DFT results

When monoclinic GaBe$_{2}$F$_{7}$ in P2$_{1}$, No. 4 is calculated with PBE, the calculated band gap is 6.6 eV.
We ran r2SCAN+rVV10 on 3R-Ga$_{2}$Fe$_{2}$S$_{5}$ and found that its volume is 19 Å³ per atom.
When cubic SnHgMgSr in F$\bar{4}$3m, No. 216 is calculated with HSE06, the calculated least direct gap is 0.40 eV.
In the lab, K2CuCl4·2H2O (P42/mnm) shows a volume of 17.06 Å³/atom (diffraction). When mitscherlichite (K$_{2}$CuCl$_{4}$·2H$_{2}$O) is calculated with r2SCAN+rVV10, the volume is 16 Å³ per atom.
We ran r2SCAN+rVV10 on orthorhombic TaInS$_{3}$I in Pca2$_{1}$, No. 29 and found that its density is 5.14 g/cm³, its energy above competing phases is 48 meV/atom, its cohesive energy is 4.52 eV/atom and its states at Fermi level is 0.31 per eV per atom.
We ran r2SCAN+rVV10 on monoclinic PbTlRbO$_{2}$ in P2$_{1}$/c, No. 14 and found that its bulk modulus is 32 GPa.
When orthorhombic PdK$_{2}$ClF$_{3}$ in Amm2, No. 38 is calculated with r2SCAN+rVV10, the volume is 19 Å³ per atom.
We ran PBE on monoclinic CrAlS$_{3}$ in C2, No. 5 and found that its density is 3.27 g/cm³, its energy above competing phases is 127 meV/atom and its cohesive energy is 4.12 eV/atom.